Computed values

Within LDA, CuS (cupric sulfide) (No. 216) is found to have a volume of 16.6 Å³ per atom. Experiment gives CuS (P63/mmc) a volume of 17.01 Å³/atom (diffraction). Within EAM (force field), Fe₄PdNi₇ (No. 2) is found to have a volume of 11.5 Å³ per atom.